Simulation summary

DFT-LDA run on InGaPAs (R3m), +1.5% biaxial strain in the (0001) plane finished: cell volume per atom = 24.0 Å3/atom
SevenNet-0 (machine-learned potential) run on HgTe (mercuric telluride) (F-43m) finished: cell volume per atom = 37.0 Å3/atom; vs experiment: volume 33.50 Å³/atom (diffraction)